Calculated properties

Crystal & Symmetry & System & Theory & Result & experimental value \\
\hline
MnAl2Te4 & I-42m, No. 121 & - & hybrid DFT (HSE06) & theoretical E_gap 2.09 eV & - \\
RbAgZrSeS2 & P21/m, No. 11 & - & DFT (r2SCAN) & cell volume per atom 25.6 Å³/atom & - \\
CsAg2I3 & Pnma, No. 62 & - & r²SCAN+rVV10 & cell volume per atom 38.5 Å³/atom & volume = 39.52 Å³/atom (diffraction) \\
ordered Ga0.5Al0.5Te & C2/c, No. 15 & - & DFT (r2SCAN) & crystal density 4.39 g cm⁻³; energy relative to competing phases 143 meV atom⁻¹; cohesive energy 3.07 eV/atom & - \\
Y3PdSn3 & C2/m & - & DFT (r2SCAN) & compression modulus 79 GPa & - \\
ordered MgSe1.5S0.5 & R-3, No. 148 & - & SCAN & magnetic moment 0.00 μB/atom & - \\
BaAc2GeSe2 (0 0 1) surface & Pmma, No. 51 & - & r²SCAN+rVV10 & surface energy σ 0.78 J m-2 & - \\
SrTi2O5 & Cmmm, No. 65 & - & a learned potential, on a structure that the potential relaxed and DFT didn't & equilibrium volume V0 from ML force field relaxation only (no DFT relaxation) 11.35 Å³/atom; MLIP formation energy (MLIP-relaxed structure, no DFT relaxation) -3.322 eV/atom; MLIP energy above competing phases (MLIP-relaxed structure, no DFT relaxation) 72 meV atom⁻¹ & SrTi2O5 (Cmm2): volume = 24.65 Å³/atom (diffraction) \\
NiPtGe2 & Pmn21 & (120) surface, no spin & DFT (r2SCAN) & work function φ 4.94 eV & - \\
Lu8Hf3Se18 & C2, No. 5 & - & hybrid DFT (HSE06) & theoretical E_gap 2.04 eV & - \\
Sr3Sc4O9 & R3, No. 146 & - & DFT (r2SCAN) & cell volume per atom 13.7 Å³/atom & - \\
Nb3Ru (3 3 1) surface & Fm-3m, No. 225 & - & r²SCAN+rVV10 & surface energy σ 3.08 J m-2 & - \\